Calculated properties

We ran DFT-r2SCAN on NbO2 (niobium dioxide) (I4_1/amd, #141) and found that its mean atomic volume is 12 Å3/atom. In the lab, NbO2 (I41/a) shows a volume of 11.71 Å³/atom (diffraction). We ran DFT-PBE on LiSbZr2O6 (P4/mmm) and found that its mean atomic volume is 14 Å3/atom. When GdTaO4 (P2/c) is calculated with MACE-MPA-0 (machine-learned potential), the mean atomic volume is 13 Å3/atom. Experiment gives it a volume of 12.61 Å³/atom (diffraction). We ran SevenNet-0 (machine-learned potential) on SrPbTi2O6 (Pmm2, #25) (remark: doubtful: it relaxed to a cell whose proportions differ from the given one's by over 8%) and found that its mean atomic volume is 14 Å3/atom.